DFT results

At the DFT-HSE06 level, a two-dimensional crystal of NiS$_{2}$ shows a calculated max. energy gap near E$_{F}$ of 2.497 eV and a calculated HOMO-LUMO gap of 2.497 eV.
According to DFT-HSE06, Re substituting for Nb in wolframite-type ScNbO4 (P2/c) (1 in 4) has a calculated max. energy gap near E$_{F}$ of 2.057 eV, a calculated HOMO-LUMO gap of 1.741 eV, a net spin magnetization integrated over the cell of 2 μ_B and a largest on-site spin moment of 1.056 μ_B. Experimentally, undoped ScNbO4 (monoclinic wolframite-type, P2/c) has a band gap of 4.8 eV (powder, UV-vis diffuse reflectance).
At the DFT-r2SCAN level, substitutional Li on the Mg site in MgLa$_{2}$SiO$_{6}$ (I4/m) (1 of 4 replaced) (remark: doubtful: the moment doesn't fit the electron count, so bands are partly filled on this k-mesh) shows a calculated max. energy gap near E$_{F}$ of 4.018 eV and a calculated HOMO-LUMO gap of 0.000 eV.
At the r2SCAN+D3(BJ) level, substitutional P on the S site in ordered GaSe$_{0.5}$S$_{0.5}$ (R3m) (1 of 7 replaced) shows a calculated max. energy gap near E$_{F}$ of 1.274 eV and a calculated HOMO-LUMO gap of 0.000 eV.
According to DFT-HSE06, substitutional Tl on the In site in Hg$_{2}$InAlCl$_{4}$ (Cm) (1 of 4 replaced) has a calculated max. energy gap near E$_{F}$ of 1.642 eV and a calculated HOMO-LUMO gap of 1.642 eV.
At the OFR2 level, Mg$_{3}$Ti$_{5}$BiO$_{15}$ (P1) (close dopant pair) shows a calculated max. energy gap near E$_{F}$ of 1.386 eV and a calculated HOMO-LUMO gap of 1.386 eV.
According to DD-r2SCANH, a neutral P antisite on the Ge site in PbGeP$_{2}$O$_{8}$ (C2/c) (periodic cell with 48 atoms) has a calculated max. energy gap near E$_{F}$ of 3.835 eV, a calculated HOMO-LUMO gap of 2.984 eV, a net spin magnetization integrated over the cell of 1 μ_B and a largest on-site spin moment of 0.317 μ_B.
At the RS-DDH level, V substituting for Si in tetragonal SiS2 (I-42d) (1 in 8) shows a calculated max. energy gap near E$_{F}$ of 2.644 eV, a calculated HOMO-LUMO gap of 2.644 eV, a net spin magnetization integrated over the cell of 1 μ_B and a largest on-site spin moment of 1.011 μ_B.
At the CAM-B3LYP level, substitutional Te on the I site (site 1 of 2) in RbKPb$_{2}$I$_{6}$ (R3) (1 of 18 replaced) (remark: doubtful) shows a calculated max. energy gap near E$_{F}$ of 3.627 eV.
According to DD-r2SCANH, Cd$_{5}$HgTe$_{6}$ (R3) has a calculated max. energy gap near E$_{F}$ of 1.474 eV and a calculated HOMO-LUMO gap of 1.474 eV.
At the PBE0 level, substitutional Ge on the Si site in SiO$_{2}$ (R-3) (1 of 12 replaced) (remark: doubtful: the cell isn't fully relaxed) shows a calculated max. energy gap near E$_{F}$ of 7.973 eV and a calculated HOMO-LUMO gap of 7.973 eV. In the lab, undoped SiO2 (quartz, P3121) shows a band gap of 9.0 eV (approximate).
At the DFT-PBEsol level, substitutional Au on the Si site (site 2 of 2) in two-layer pseudowollastonite (CaSiO$_{3}$) (C2/c) (1 of 6 replaced) shows a calculated max. energy gap near E$_{F}$ of 2.457 eV and a calculated HOMO-LUMO gap of 0.216 eV.